* C15 SrAl$_{2}$: r2SCAN meta-GGA cell volume per atom 23.5 A^3/atom
* Co$_{4}$GaGe$_{3}$ in R3: r2SCAN meta-GGA cell volume per atom 12.2 A^3/atom
* BaLu$_{2}$Se$_{4}$ in Pnma: r2SCAN meta-GGA cell volume per atom 27.9 A^3/atom [expt.: volume = 27.54 Å³/atom (293 K, diffraction)]
* Ti$_{6}$Ni$_{7}$Ga$_{16}$N in Fm-3m: r2SCAN meta-GGA cell volume per atom 13.4 A^3/atom
* ThTe$_{2}$Br$_{2}$ in C2/m: HSE06+D3 cell volume per atom 33.1 A^3/atom
* Sc2Mg4C in R-3m: r2SCAN meta-GGA cell volume per atom 21.0 A^3/atom
* LiSnN in P6$_{3}$mc: r2SCAN+rVV10 cell volume per atom 14.9 A^3/atom
* La$_{3}$SbS$_{6}$ in P2$_{1}$: r2SCAN+rVV10 cell volume per atom 26.9 A^3/atom
* HgNb15N16 in Fmm2: r2SCAN meta-GGA cell volume per atom 10.8 A^3/atom
* LiRhIn$_{2}$ in Fm-3m: r2SCAN meta-GGA cell volume per atom 16.9 A^3/atom
* ordered Sc$_{3.5}$In$_{1.5}$N in Cmmm: r2SCAN meta-GGA cell volume per atom 18.6 A^3/atom
* Sc$_{6}$SbS$_{4}$ in Cmcm: r2SCAN meta-GGA cell volume per atom 19.4 A^3/atom
* Ta$_{2}$Be in I4/mcm: r2SCAN+rVV10 cell volume per atom 14.6 A^3/atom
* Pt$_{31}$WS$_{32}$ in Imm2: r2SCAN meta-GGA cell volume per atom 18.8 A^3/atom
* La$_{5}$N$_{4}$ in Immm: r2SCAN meta-GGA cell volume per atom 20.7 A^3/atom
* Hf2Pd2Au in Cmcm: r2SCAN meta-GGA cell volume per atom 17.8 A^3/atom